Calculated properties

Experimentally, MoS2 (P63/mmc) has a thermal conductivity of 4.75 W/(m K) (along c, 295 K, time-domain thermoreflectance). Within HSE06+D3, 2H-MoS2 (temperature: 300) is found to have a κ_L,c (300 K, BTE, HSE06) of 7.86 W/m-K.
Measurements on In0.25Ga0.75N (alloy, P63mc) find a thermal conductivity of 2.8 W/(m K) (film, 608 nm, 295 K, time-domain thermoreflectance). luzonite-type InGa3N4 (temperature: 300) was studied in DFT-HSE06, where its κ_L,c (300 K, BTE, HSE06) equals 96.05 W/m-K.
TlV3O8 in P21/m (temperature: 300) was studied in DFT-HSE06, where its κ_L,c (300 K, BTE, HSE06) equals 0.34 W/m-K.
Pb2TiO6 in P4_2/mnm, #136 (temperature: 300) was studied in DFT-HSE06, where its κ_L,c (300 K, BTE, HSE06) equals 6.26 W/m-K.
Ca3Ta2Nb4O12 in Pmm2, #25 (temperature: 300) was studied in DFT-HSE06, where its κ_L,c (300 K, BTE, HSE06) equals 30.13 W/m-K.
Within DFT-HSE06, PbThMo10Re2Se6S10 in P-1, #2 (temperature: 300) is found to have a κ_L,c (300 K, BTE, HSE06) of 0.65 W/m-K.
antiperovskite Sr3SbN (temperature: 300) was studied in DFT-HSE06, where its κ_L,c (300 K, BTE, HSE06) equals 2.77 W/m-K.
Within DFT-HSE06, TlBaLaSi3O9 in P-1, #2 (temperature: 300) is found to have a κ_L,c (300 K, BTE, HSE06) of 0.80 W/m-K.
ZnGa2ON2 in P3m1, #156 (temperature: 300, grain: 20) was studied in DFT-HSE06, where its κ_L,c (300 K, BTE, HSE06) equals 49.96 W/m-K.
PtS in P42/mmc (temperature: 300) was studied in DFT-HSE06, where its κ_L,c (300 K, BTE, HSE06) equals 89.49 W/m-K.
2H-YCuO2 in P63/mmc (temperature: 300) was studied in DFT-HSE06, where its κ_L,c (300 K, BTE, HSE06) equals 37.62 W/m-K.
Within DFT-HSE06, MgCdSn2P4 in I-4, #82 (temperature: 300) is found to have a κ_L,c (300 K, BTE, HSE06) of 17.10 W/m-K.
Na2NiO2 in Cmc2_1, #36 (temperature: 300) was studied in DFT-HSE06, where its κ_L,c (300 K, BTE, HSE06) equals 3.11 W/m-K.
Experimentally, LaAlO3 (R-3c) has a thermal conductivity of 0.32 W/(cm K) (single crystal, substrate at superconducting YBCO bolometer operating temperature). Within DFT-HSE06, LaAlO3 in Imma, #74 (temperature: 300, grain: 20) is found to have a κ_L,c (300 K, BTE, HSE06) of 10.41 W/m-K.
Within DFT-HSE06, BeZn2GeP2Se2 in P-4m2, #115 (temperature: 300) is found to have a κ_L,c (300 K, BTE, HSE06) of 19.06 W/m-K.
CdZnSe2 in P-4m2, #115 (temperature: 300) was studied in DFT-HSE06, where its κ_L,c (300 K, BTE, HSE06) equals 7.60 W/m-K.
Within DFT-HSE06, InGaAl2N4 in P-4m2, #115 (temperature: 300) is found to have a κ_L,c (300 K, BTE, HSE06) of 51.91 W/m-K.
Within DFT-HSE06, Ta2FeCoSnSb in R3m, #160 (temperature: 300) is found to have a κ_L,c (300 K, BTE, HSE06) of 24.06 W/m-K.
Al2WSiON4 in P3m1, #156 (temperature: 300) was studied in HSE06+D3, where its κ_L,c (300 K, BTE, HSE06) equals 7.35 W/m-K.
BS in C2/m, #12 (temperature: 300) was studied in HSE06+D3, where its κ_L,c (300 K, BTE, HSE06) equals 126.47 W/m-K.
Sc2O2Te in P2_1/m, #11 (temperature: 300) was studied in DFT-HSE06, where its κ_L,c (300 K, BTE, HSE06) equals 6.68 W/m-K.
Within DFT-HSE06, PbTa2O6 in Pnma (temperature: 300) is found to have a κ_L,c (300 K, BTE, HSE06) of 1.44 W/m-K.
Within HSE06+D3, AlSiS3 in R-3, #148 (temperature: 300) is found to have a κ_L,c (300 K, BTE, HSE06) of 4.08 W/m-K.
Within DFT-HSE06, ZnSbAsO6 in P42nm (temperature: 300) is found to have a κ_L,c (300 K, BTE, HSE06) of 17.14 W/m-K.